Mg4Rh7As6 (Im-3m): calculated and measured properties

Volume: calculated: PBE 15.9 Å³/atom; r2SCAN 15.54 Å³/atom; revTPSS 15.37 Å³/atom | expt.: 15.43 Å³/atom (diffraction)
Lattice constant a: calculated: r2SCAN 8.085 Å | expt.: 8.066 Å (X-ray diffraction)